Within PBE+D3, a sheet of indium tribromide is found to have an electron affinity of 4.4 eV.

loellingite iron diarsenide was studied in DFT-PBEsol, where its a equals 5.254 angstrom, its lattice constant b equals 5.914 angstrom and its c-axis length equals 2.841 angstrom. In experiments on it, a = 5.301, b = 5.986, c = 2.882 Å (powder, on the paper's own axes).

N at the O position (next to 2 Ru) in Sr₂TiRuO₆ (P4/mmm, no. 123) (16.7% N) was studied in DFT-PBE, where its a equals 5.661 angstrom, its c-axis length equals 3.816 angstrom, its average nearest-neighbor distance at the 2-coordinate dopant site equals 1.908 angstrom and its ΔV_atom/V_atom equals -0.034 %.

Neutral C in an interstitial position in Ca₄In₂N (I4₁/amd, no. 141) (28-atom cell) was studied in DFT (LDA), where its mean density of states in a window of roughly ±0.4 eV centred on EF equals 0.375 states/eV per atom.

ordered InP₀.₅Sb₀.₅ (P3m1, no. 156) (under +0.5% of biaxial strain in the (0001) plane) was studied in DFT (LDA), where its mean density of states in a window of roughly ±0.4 eV centred on EF equals 0.071 states/eV per atom.

HfRhSi (P6̄2m, no. 189) was studied in DFT-r2SCAN, where its volume per atom equals 16 A^3/atom.

Within DFT-PBEsol, molybdenum(IV) oxide (Fd3̄m, no. 227) is found to have a volume per atom of 11 A^3/atom. Experimentally, MoO2 (P21/c) has a volume of 10.83 Å³/atom (diffraction).

Within PW91, a (001) film of manganous oxide (about 11 Å thick, with Mg for the outermost Mn) is found to have a net magnetization of 1.4 μB/atom.

The (0001) surface of Nb3S4 (P63/m) (8.4 Å film) was studied in DFT-PBEsol, where its mean density of states in a window of roughly ±0.2 eV centred on EF equals 0.649 states/eV per atom.

Al5P3As2 (Imm2) was studied in rSCAN, where its computed Eg equals 1.8 eV.

Within PET-OMat-S (machine-learned potential), an ordered Ta₀.₅Nb₀.₅C(112̄0) slab (P6̄m2, no. 187) (5.5 Å film) is found to have a surface formation energy of 1.9 J/m^2.

Within DFT-PBEsol, CsRb₃Ba₄I₁₂ (Pm, no. 6) is found to have a hole effective mass (harmonic mean over directions) of 0.950 m₀ and a ΔH_mix relative to CsBaI₃ (Pnma) and RbBaI₃ (Pnma) of 0.289 meV per atom.